First-principles data

TiNbCN in Pmm2 / TPSS / density of electronic states g(E) within roughly 0.2 eV on either side of the Fermi level 0.761 states/eV per atom / mean Fermi velocity ⟨vF⟩ 2.559 10⁵ m/s
cubic Ba₄Te₃Se in Pm-3m, No. 221 / DFT-PBEsol / density ρ 5.209 g cm⁻³ / average distance from each atom to its closest neighbor 3.428 angstrom / lattice constant a 6.856 angstrom / average distance from Se to its 6 nearest neighbors 3.428 angstrom / average distance from Te to its 6 nearest neighbors 3.428 angstrom
ScAlN2 in R3m, -1.6% uniaxial strain along [1-100] / DFT (LDA) (remark: doubtful: the k-points may have missed a band edge, or a crossing of bands) / electron effective mass m* 1.51 m_0
hexagonal AlWTiC in P6₃mc, No. 186 / PET-OMat-S (machine-learned potential) / lowest optical-branch frequency at the BZ center (negative for an imaginary mode) 65.25 1/cm
tetragonal PdS in P4₂/mmc, No. 131 / DFT-PBEsol (remark: without LO-TO splitting) / top zone-centre optical mode 415 1/cm [experimental value: PdS (tetragonal PdS, P42/m): highest zone-centre phonon = 400.1 cm⁻¹ (ceramic, 10 K, Raman scattering)]
hexagonal RuZr₂C in P6₃/mmc, No. 194 / PET-MAD-S 1.6 (machine-learned potential) / lowest optical-branch frequency at the BZ center (negative for an imaginary mode) 56.81 1/cm
B2 AlNi / EAM (force field) (remark: without LO-TO splitting) / top zone-centre optical mode 273 1/cm
TiSi3C4 in P-4m2, -2% biaxial strain in the (001) plane / DFT-PBEsol / bulk modulus 225 GPa
B32 CdLi / DFT-PBEsol / density ρ 5.485 g cm⁻³ / average distance from each atom to its closest neighbor 2.863 angstrom / lattice constant a 6.612 angstrom / mean distance between the cadmium site and the 8 closest atoms 2.863 angstrom [experimental value: a = 6.687 Å (B32 (NaTl type))]
rutile GeO2 in P42/mnm / DFT-PBE / hole effective mass mh* harmonically averaged over directions 1.332 m_0
zinc-blende GaP in F-43m, -2.25% biaxial strain in the (001) plane / DFT-PBEsol / lowest optical-branch frequency at the BZ center (negative for an imaginary mode) 366.2 1/cm / isotropic average of the lattice thermal conductivity tensor at 300 K 114.0 W/(m·K) / κL (⊥ c, 300 K) 111.3 W/(m·K) / κL,c(300 K) 119.3 W/(m·K) / mean κ_lat of the monoisotopic crystal at T = 300 K 128.8 W/(m·K) [experimental value: unstrained GaP (F-43m): thermal conductivity = 75.2 W/(m K) (300 K); unstrained GaP (zincblende, F-43m): thermal conductivity = 0.8 W/(cm K) (300 K), thermal conductivity = 110 W/(m K) (298 K)]
ZnTeO4 in P2/c / HSE06@PBE / calculated band gap 2.74 eV
B2 AlRu in Pm-3m, No. 221 / PET-OMat-S (machine-learned potential) / formation energy from the elements -0.63 eV per atom [experimental value: formation enthalpy = -120 kJ/mol]
wurtzite ZnS in P6₃mc, No. 186, uniaxial [0001] strain of +0.8% / DFT-PBE / atomic volume 20.3 Å3/atom [experimental value: unstrained ZnS (P63mc): volume = 19.81 Å³/atom (diffraction)]
cubic Ca₃SiN in Pm-3m, No. 221, keeping the Ca₃GeN lattice / DFT-PBEsol / average distance from each atom to its closest neighbor 2.575 angstrom / mean distance between the silicon site and the 12 closest atoms 3.363 angstrom
trigonal AlBAs₂ in P3m1, No. 156 / DFT-PBEsol / bulk modulus 91 GPa